- Ni₄UO₈ [No. 12]: r2SCAN+U maximum on-site magnetic moment 1.82 Bohr magnetons, magnetic polarization J 0.15 T, min(E_non-FM) − E_FM -85 meV per magnetic atom
- Ba₄CuRuO₈ [No. 12]: DFT (r2SCAN) ΔH_f -2.19 eV atom⁻¹
- Ca₂Os₂O₇ [No. 44]: DFT (r2SCAN) magnetic moment 0.00 μB/atom
- KCrGeTe₃ [No. 162]: DFT (PBE) maximum on-site magnetic moment 3.01 Bohr magnetons, magnetic polarization J 0.18 T, magnitude of the spin polarization at the Fermi level 56 %, min(E_non-FM) − E_FM 0.0 meV per magnetic atom
- La2MnInO6 [P21/c]: r2SCAN+U+rVV10 (remark: the magnetic order is undecided) maximum on-site magnetic moment 3.36 Bohr magnetons, magnetic polarization J 0.35 T, min(E_non-FM) − E_FM 0.0 meV per magnetic atom
- CaZnOS [No. 186]: DFT (PBE) cell volume per atom 17.7 A^3/atom
- CaSiN₂ [No. 92]: DFT (r2SCAN) ρ 3.22 g/cm³, energy relative to competing phases 14 meV/atom, cohesive energy (E_coh) 5.50 eV atom⁻¹
- AgBiS2 [Fd-3m]: DFT (PBEsol) cell volume per atom 21.3 A^3/atom [experiment: AgBiS2 (P-3m1): volume 22.79 Å³/atom (diffraction)]
- Fe₃CoSi₄ [No. 146]: DFT (r2SCAN) cell volume per atom 10.8 A^3/atom
- NaMgSb [No. 129]: DD-r2SCANH with spin-orbit coupling lowest direct band-to-band transition energy minus band gap in DD-r2SCANH 0.14 eV
- LiGeBO4 [I-4]: PBEsol, Reuss's bound at 300 K Reuss lower bound on the bulk modulus at T = 300 K from GGA-PBEsol 87 GPa
- NdHO [No. 189]: DFT (r2SCAN) (remark: 4f levels left out) computed bandgap 3.43 eV
- Ba₂Pd₃O₄Cl₂ [No. 139]: hybrid DFT (HSE06) ΔH_f -1.47 eV atom⁻¹
- Cs₂NaTmO₃ [No. 12]: DFT (r2SCAN) (remark: 4f moments left out) magnetic moment 0.00 μB/atom
- SrSO₄ [No. 11]: DFT (PBE) ρ 3.48 g/cm³, energy relative to competing phases 39 meV/atom, cohesive energy (E_coh) 5.04 eV atom⁻¹ [experiment: SrSO4 (α, rhombic, Pnma): density 3.96 g/cm³ (293 K)]
- Ba₃Fe₂O₆ [No. 8]: DFT (r2SCAN) computed bandgap 2.10 eV
- MnCr₂S₄ [No. 6]: DFT (r2SCAN) magnetic moment 1.21 μB/atom [experiment: MnCr2S4 (Fd-3m): net moment 0.176 μB/atom (roughly, in a non-collinear structure of the Yafet–Kittel type, at 1.8 K, by SQUID magnetometry, on a single crystal)]
- Cd(OH)2·H2O [Pmn21]: r2SCAN+D3 cell volume per atom 8.6 A^3/atom
- K₂CrSnF₆ [No. 139]: r2SCAN+U computed bandgap 1.66 eV
- SmScP₂ [No. 166]: DFT (r2SCAN) (remark: 4f moments left out) magnetic moment 0.00 μB/atom
- Zr5CuSn3 [P63/mcm]: PET-MAD corrected by r2SCAN latent heat of fusion per unit volume of the cold crystal 2.95 kJ/cm³
- LiAlSiO₄ [No. 82]: hybrid DFT (HSE06) computed bandgap 7.28 eV
- K₁₀Pt₅Cl₂₄ [No. 123]: HSEsol cell volume per atom 28.9 A^3/atom
- Sb₄Se₃SI₄ [No. 6]: optB86b-vdW cell volume per atom 31.2 A^3/atom
- ThCr2Si2-type SrPd₂Sb₂ [No. 139]: r2SCAN+rVV10 cell volume per atom 23.4 A^3/atom
- Sr₂HgO₃ [No. 38]: DFT (r2SCAN) ρ 6.47 g/cm³, energy relative to competing phases 53 meV/atom, cohesive energy (E_coh) 4.27 eV atom⁻¹
- EuBeP [No. 187]: DFT (r2SCAN) shear modulus 66 GPa, Young's modulus 153 GPa
- KCuCoF₇ [No. 7]: r2SCAN+U cell volume per atom 13.0 A^3/atom
- Ba₈Ta₃V₃O₂₃ [No. 160]: DFT (r2SCAN) ΔH_f -3.22 eV atom⁻¹
- AgGaSiTe₄ [No. 82]: hybrid DFT (HSE06) computed bandgap 2.13 eV
- Ag2V2F15 [P-1]: r2SCAN+U ΔH_f -2.20 eV atom⁻¹
- CrAsS [No. 198]: DFT (r2SCAN) magnetic moment 1.00 μB/atom